At the rev-vdW-DF2 level, a sheet of Sc2Ge2S5 [P-3m1] (1 layer) shows an energy of cleavage of 0.29 J m⁻².

At the GGA-PBEsol level, ordered Mg$_{0.125}$Cd$_{0.125}$Zn$_{0.75}$O [Cm] shows a CBM effective mass of 0.15 m0.

According to r²SCAN, the (010) surface of InGa2Sb3 [Cm] (13.5 Å film) has a mean NN distance of 2.676 angstrom, a slab thickness between the outermost nuclei of 11.85 angstrom and a minimum atomic pair distance r$_{min}$ of 2.635 angstrom.

At the GGA-PBEsol level, B2Ir2Zn [No. 139] shows an a-axis lattice constant of 2.962 angstrom, a cell parameter along the c axis of 12.56 angstrom, a theoretical density of 14.21 g/cc, a mean NN distance of 2.221 angstrom and a minimum atomic pair distance r$_{min}$ of 2.094 angstrom. Experiment gives it a = 2.963, c = 12.621 Å (diffraction).